Simulation summary

KTe (space group Pbam), on the lattice of RbTe; r2SCAN (remark: without LO-TO splitting); ω_max(Γ): 157 cm⁻¹
Cs2Rb2CdP2 (space group R-3m); PBEsol (remark: without LO-TO splitting); ω_max(Γ): 341 cm⁻¹
CdI2-type SiS2; r2SCAN+D3(BJ) (remark: without LO-TO splitting); ω_max(Γ): 579 cm⁻¹ [observed: SiS2 (bulk chain structure of edge-sharing tetrahedra, Ibam): highest zone-centre phonon 630 cm⁻¹ (Raman)]
LaFeSb2 (space group P4/nmm); PET-OMat-S (machine-learned potential) (remark: not the ground state; without LO-TO splitting); ω_max(Γ): 240 cm⁻¹
Hf3Ge3N8 (space group R-3m), (11-20) biaxial strain, ε = -1.5%; r2SCAN (remark: without LO-TO splitting); ω_max(Γ): 881 cm⁻¹
CsHS (space group P2_1/m); HSE06 (remark: without LO-TO splitting); ω_max(Γ): 2684 cm⁻¹
Si2Ge3C (space group Imm2); LDA (remark: without LO-TO splitting); ω_max(Γ): 656 cm⁻¹
CdSe (space group Fm-3m), (001) biaxial strain, ε = -1%; PET-OMat-S (machine-learned potential) (remark: without LO-TO splitting); ω_max(Γ): 95 cm⁻¹ [observed: unstrained CdSe (wurtzite, P63mc): zone-centre TO phonon 174 cm⁻¹ (E1, Raman)]
CaPbTi2O6 (space group P4mm); PBEsol (remark: without LO-TO splitting); ω_max(Γ): 833 cm⁻¹
chalcopyrite ZnSnAs2, (001) biaxial strain, ε = -1%; PET-MAD-S 1.6 (machine-learned potential) (remark: without LO-TO splitting); ω_max(Γ): 242 cm⁻¹
NaAg3ZrSe4 (space group P-43m), (111) biaxial strain, ε = -1%; PBEsol (remark: without LO-TO splitting); ω_max(Γ): 277 cm⁻¹
MgZn2Sb2 (space group P-3m1); HSE06 (remark: without LO-TO splitting); ω_max(Γ): 203 cm⁻¹